Task: estimate the MACE-MPA-0 (machine-learned potential) result for H2InCrO4 (Pm, no. 6).
Answer: volume 9.2 Å³/atom

Task: estimate the r2SCAN+rVV10 result for PbTi2SnO6 (P4/mmm) (at 1.5 GPa).
Answer: theoretical band gap 1.46 eV

Task: estimate the DFT-PBE result for Cd3HgS2Se2 (Pmm2, no. 25).
Answer: theoretical band gap 0.27 eV

Q: What does PET-OMat-S (machine-learned potential) give for NbW2C2N (P3m1, no. 156)?
A: The formation energy is -0.44 eV/atom.

Task: estimate the PET-OMat-S (machine-learned potential) result for Ir2NiSi6 (I4/mmm, no. 139).
Answer: lowest optical phonon at the zone centre (negative if imaginary) 91.18 cm⁻¹

Q: What does PBE+U give for Gd2Mn2Al (Cmce, no. 64)?
A: The formation energy is -0.01 eV/atom.

Q: What does PBE+D3(BJ) give for SnSSe (Cm, no. 8) (ordered Cm structure with 42% unlike-atom pairs)?
A: The formation energy is -0.44 eV/atom.

Task: estimate the DFT (LDA) result for HfO2 (P42/mnm) (on the lattice of RuO2).
Answer: theoretical band gap 4.49 eV
When unstrained HfO2 (phase not stated) is measured, the band gap is 6.0 eV.

Task: estimate the DFT-PBEsol result for Cu2NiSn (Pmmn, no. 59).
Answer: volume 13.3 Å³/atom
When Cu2NiSn (Fm-3m) is measured, the volume is 13.26 Å³/atom (diffraction).

Q: What does revPBE give for ScTlSe2 (R-3m, no. 166)?
A: The theoretical smallest direct gap is 0.996 eV.

Q: What does PBE+D3(BJ) give for Sr2Ga3Al5 (P2) (-3.6% uniaxial strain along [001], other dimensions held)?
A: The theoretical band gap is 0.00 eV.

Q: What does DFT-PBEsol give for ReCuPt4Ga2 (R-3m)?
A: The formation energy is -0.11 eV/atom.

Task: estimate the MACE-MPA-0 (machine-learned potential) result for TiSiN2O (Cc, no. 9) (at a pressure of 4 GPa).
Answer: volume 13.5 Å³/atom

Task: estimate the DFT-PBE result for Hf3ZrO8 (Amm2) (+1.6% biaxial strain in the (001) plane, other dimensions held) (remark: doubtful).
Answer: energy relative to the unstrained cell 9.607 meV/atom

Task: estimate the PET-OMat-S (machine-learned potential) result for PbZnSSe (P3m1, no. 156) (remark: without LO-TO splitting).
Answer: highest zone-center phonon 277 cm-1

Q: What does SevenNet-0 (machine-learned potential) give for Mn2ZrTiO6 (R3) (+0.75% biaxial strain in the (0001) plane)?
A: The energy relative to the unstrained cell is 1.175 meV/atom and the mean in-plane stress, positive in tension is 2.070 GPa.

Task: estimate the DFT-PBEsol result for PtIrSi (F-43m, no. 216) (remark: without LO-TO splitting).
Answer: highest zone-center phonon 369 cm-1

Task: estimate the DFT-HSE06 result for Rb2PdC2 (P-3m1, no. 164) (using the K2PdC2 cell parameters).
Answer: theoretical band gap 2.60 eV

Task: estimate the PBE0@PBE result for a sheet of SnPt2S2Te3Se (remark: doubtful).
Answer: electron affinity 3.73 eV

Task: estimate the PET-OMAD-S (machine-learned potential) result for Pb2NbZrO6 (Fm-3m, no. 225) (under uniaxial strain of +0.5% in the [110] direction).
Answer: energy relative to the unstrained cell 0.127 meV/atom and uniaxial stress, positive in tension 0.570 GPa

Task: estimate the PW91 result for Hf3Zr2C2N3 (R3m, no. 160) (-1.6% (0001) biaxial strain).
Answer: density of states within about 0.2 eV of the Fermi level 0.235 states/eV per atom, energy relative to the unstrained cell 10.32 meV/atom and mean in-plane stress, positive in tension -8.515 GPa

Task: estimate the DFT-r2SCAN result for cubic antiperovskite Ba3NAs (under uniaxial strain of +0.5% in the [111] direction).
Answer: lowest optical phonon at the zone centre (negative if imaginary) -190.5 cm⁻¹

Q: What does DFT-r2SCAN give for a 2D slab of SnGaSbSe4?
A: The theoretical band gap is 0.45 eV.

Task: estimate the DFT-PBE result for Fe2PtNi9 (P4/mmm) (+1% biaxial strain in the (001) plane).
Answer: density of states within about 0.4 eV of the Fermi level 1.056 states/eV per atom, spin polarisation near the Fermi level -52.14 % and largest spin moment on one atom 2.828 μB

Q: What does DFT-r2SCAN give for NaTlSb2Se4 (C2/m)?
A: The theoretical smallest direct gap is 0.879 eV.

Q: What does DFT-PBEsol give for hexagonal Na3Bi (P63/mmc, no. 194)?
A: The lowest optical phonon at the zone centre (negative if imaginary) is 34.21 cm⁻¹.

Task: estimate the DFT (LDA) result for GeSi3 (P3m1, no. 156) (+3% biaxial strain in (0001), no Poisson relaxation).
Answer: theoretical smallest direct gap 0.229 eV

Task: estimate the MACE-MPA-0 (machine-learned potential) result for PbRuO4 (P-421m, no. 113) (-1% (100) biaxial strain).
Answer: energy relative to the unstrained cell 1.315 meV/atom and mean in-plane stress, positive in tension -1.622 GPa

Task: estimate the DFT-PBE result for SrVSb2 (I4/mmm, no. 139) (remark: not the ground state).
Answer: theoretical band gap 0.00 eV

Task: estimate the DFT (LDA) result for ZrNb2MoN4 (P-3m1, no. 164) (remark: doubtful: it includes the strain energy of another functional's geometry).
Answer: formation energy -1.54 eV/atom

Task: estimate the DFT-PBEsol result for ZrVSi2 (Pmmm, no. 47) (using the TiVSi2 cell parameters).
Answer: theoretical band gap 0.00 eV

Task: estimate the DFT-PBEsol result for Ir2Pd2AlAs (P4mm, no. 99).
Answer: lattice constant a 3.853 Å, lattice constant c 6.204 Å, density 12.61 g/cm³ and mean distance to the nearest neighbour 2.424 Å